Calculated properties

DFT-PBEsol run on Zr₂Pb₂CGe₃ (No. 25) finished: mean atomic volume = 26 A^3/atom
DFT-HSE06 run on NbPd2 (Immm), at 2 GPa finished: mean atomic volume = 15 A^3/atom
PET-OMAD-S (machine-learned potential) run on Al₆P₃AsSb₂ (No. 156) finished: bulk modulus = 67 GPa
MS1 run on dicalcium stannate (No. 55) finished: calculated E_g = 3.4 eV; vs observed: band gap = 5.05 eV
EAM (force field) run on MgNi₃Ag₂ (No. 164) (remark: without LO-TO splitting) finished: ω_max(Γ) = 347 cm⁻¹
DFT (LDA) run on MgBeSe₂ (No. 122) finished: mean atomic volume = 20 A^3/atom
DFT-PBEsol run on TlCu₃S₂ (No. 12) finished: formation energy from the elements = -0.2 eV per atom; vs observed: formation enthalpy = -159.2 kJ/mol, or -0.275 eV/atom (298 K, EMF)
DFT-r2SCAN run on 2H-ScCuO2 (P63/mmc), -1% uniaxial strain along [0001] finished: mean lateral strain ε_lat = 0.367 %
DFT-HSE06 run on Pt₄Al₃Ge (No. 6) (remark: doubtful: it relaxed to a cell whose proportions differ from the given one's by over 8%) finished: formation energy from the elements = -1.0 eV per atom
DFT-PBEsol run on Hf₂ScMn₃Ge₃ (No. 38) finished: mean atomic volume = 16 A^3/atom
DFT-HSE06 run on Zr₅Ga (No. 123) finished: near-Fermi-level density of states (DOS, window half-width ≈ 0.2 eV) = 1.007 states/eV per atom
vdW-DF3-opt1 run on elemental silicon (No. 206), uniaxial [111] strain of +2.4%, laterally clamped finished: calculated E_g = 0.0 eV; vs observed: unstrained Si (Ia-3): band gap = 0.03 eV (far-infrared transmission)
HISS+SOC run on SnV2O6 (C2/c) finished: calculated E_g = 1.5 eV
DFT-PBEsol run on LiHg₂TlSe₂S₂ (No. 5) finished: formation energy from the elements = -0.4 eV per atom
DFT-r2SCAN run on CaLa₃Cd₄Si₄ (No. 12) finished: formation energy from the elements = -0.5 eV per atom
HSEsol run on HgBi₂ (No. 164) finished: near-Fermi-level density of states (DOS, window half-width ≈ 0.4 eV) = 0.306 states/eV per atom, highest Γ-point phonon frequency of the simulation cell = 110.7 cm⁻¹
DFT-r2SCAN run on Sr₂Zn₂In₂GaSn₃ (No. 5) (remark: without LO-TO splitting) finished: ω_max(Γ) = 195 cm⁻¹
HISS run on nickel monogermanide (No. 129), -1.5% (110) biaxial strain finished: calculated E_g = 0.0 eV
DFT-HSE06 run on IrRhCu₂ (No. 99) finished: mean atomic volume = 13 A^3/atom
DFT (LDA) run on magnesium metastannate (No. 155) finished: calculated E_g = 2.5 eV; vs observed: MgSnO3 (phase not stated): optical gap = 3.38 eV (film, direct allowed, spray-deposited from 1:1 Mg:Sn solution, annealed at 500 C, Tauc plot)
DFT-HSE06 run on ordered CdS₀.₄Te₀.₆ (No. 119) (remark: doubtful: it includes the strain energy of another functional's geometry) finished: formation energy from the elements = -0.6 eV per atom
PBEsol+D3(BJ) run on InGa3As2Bi2 (Amm2) finished: calculated E_g = 0.0 eV
PET-OMat-S (machine-learned potential) run on TiPtCu₄ (No. 216) finished: lowest optical-branch frequency at the BZ center (negative for an imaginary mode) = 73.48 cm⁻¹
r2SCAN+rVV10 run on MoVTe4 (P-6m2), -1.5% uniaxial strain along [1-100] finished: mean atomic volume = 26 A^3/atom
DFT-PBEsol run on Ti₃Au₂NiGaAl₂ (No. 38) (remark: without LO-TO splitting) finished: ω_max(Γ) = 330 cm⁻¹
MS-PBEl run on IrCuGa4 (I422) finished: formation energy from the elements = -0.3 eV per atom
DFT-PBEsol run on zinc-blende Si₀.₅Ge₀.₅, +2.4% [001] uniaxial strain finished: mean atomic volume = 22 A^3/atom
DFT-HSE06 run on AgTlSe (No. 62), -1.6% (010) biaxial strain finished: first-shell Ag bond distance (max.) = 2.936 Å, lattice strain perpendicular to the (010) planes = 1.797 %
MACE-MPA-0 (machine-learned potential) run on CdHg₃Sn₄Se₄ (No. 156) (remark: doubtful: it relaxed to a cell whose proportions differ from the given one's by over 8%) finished: bulk modulus = 15 GPa
PET-OMAD-S (machine-learned potential) run on LiScCu4 (F-43m) (remark: without LO-TO splitting) finished: ω_max(Γ) = 329 cm⁻¹
DFT-HSE06 run on In3P2As (Pmn21) finished: calculated E_g = 1.0 eV
DFT-r2SCAN run on SrGa2Te4 (I422) finished: highest Γ-point phonon frequency of the simulation cell = 233.8 cm⁻¹